Simulation summary

Formula & Symmetry & Case & Theory & Volume [Å³ per atom] & expt. \\
\hline
orthorhombic ditantalum pentoxide (Ta2O5) & Pmmn, no. 59 & (100) plane strained biaxially by +0.8% & r²SCAN+rVV10 & 14 & unstrained Ta2O5 (Pmmm): volume = 12.73 Å³/atom (diffraction) \\
rhombohedral InRbO2 & R-3m, no. 166 & - & GGA-PBEsol & 15 & - \\
orthorhombic SnIn & Fddd, no. 70 & - & GGA-PBEsol & 26 & - \\
monoclinic BiAgBaSe3 & P2_1/m, no. 11 & - & r²SCAN & 29 & - \\
InGa3P3Sb & P3m1 & at 1 GPa & HSE & 23 & - \\
Pt3Au5 & R-3m & - & HISS & 16 & - \\
tetragonal AlGa3P4 & P-4m2, no. 115 & (001) plane strained biaxially by -1.5% & r²SCAN & 20 & - \\
ω-Zr & P6/mmm & - & PET-OMat-S (machine-learned potential) & 23 & Zr (Im-3m): volume = 23.72 Å³/atom (diffraction) \\
tetragonal AuMoHf2 & P4/mmm, no. 123 & - & TPSS & 19 & - \\
orthorhombic dinitrogen oxide (N2O) & Pnma, no. 62 & - & r²SCAN+D4 & 15 & - \\
monoclinic Pd3Ti2 & C2/m, no. 12 & - & GGA-PBEsol & 15 & Pd3Ti2 (Cmcm): volume = 15.33 Å³/atom (diffraction) \\
monoclinic zirconium trisulphide (ZrS3) & P2_1/m, no. 11 & - & rVV10 & 21 & - \\
tetragonal Ga4P2AsSb & P-4m2, no. 115 & - & GFN1-xTB (tight binding) & 24 & - \\
orthorhombic Ni2Nb & Immm, no. 71 & - & GGA-PBEsol & 13 & - \\
B2 LaIn & - & - & r²SCAN & 31 & - \\
orthorhombic TiSc2Te4 & Cmmm, no. 65 & - & GGA-PBEsol & 26 & - \\
cubic AuScGe & F-43m, no. 216 & - & MS2 & 20 & AuScGe (P63mc): volume = 18.34 Å³/atom (diffraction) \\
rhombohedral Zn3BeSTe3 & R3m, no. 160 & - & r²SCAN & 25 & - \\
BaIn2P2 & P63/mmc & - & SCAN+rVV10 & 28 & BaIn2P2 (P21/m): volume = 26.92 Å³/atom (90 K, diffraction) \\
trigonal BiTeF & P3m1, no. 156 & - & vdW-DF-cx & 25 & - \\
scheelite-type erbium vanadate & - & - & MS1 & 12 & ErVO4 (I41/amd): volume = 13.17 Å³/atom (diffraction) \\
orthorhombic GaInSb2P4 & Amm2, no. 38 & - & optPBE-vdW & 23 & - \\
trigonal ZnHg2MgTe4 & P3m1, no. 156 & - & HSE & 33 & - \\
InB3Sb4 & R3m & at 10 GPa & r²SCAN+SOC & 19 & - \\
tetragonal Mg2Ba2As2O & I4/mmm, no. 139 & - & HSE & 24 & - \\
tetragonal K2TeBr4I2 & I4/m, no. 87 & - & r²SCAN & 37 & - \\
monoclinic HfLa2O5 & C2/c, no. 15 & - & r²SCAN & 15 & - \\
CuSi & Immm & - & r²SCAN & 14 & - \\
BCT-zinc monoxide & - & +1.6% axial strain in the [001] direction & rigid-ion Morse (force field) & 12 & unstrained ZnO (P63mc): volume = 11.90 Å³/atom (293 K, diffraction) \\
orthorhombic Al2Zn2Y & Fmmm, no. 69 & - & r²SCAN+rVV10 & 18 & - \\
ScIn2AlN4 & R-3m & - & OFR2 & 11 & - \\
tetragonal zinc orthosilicate (Zn2SiO4) & I-42m, no. 121 & +0.5% axial strain in the [001] direction & mBEEF & 13 & unstrained Zn2SiO4 (R-3): volume = 12.42 Å³/atom (diffraction) \\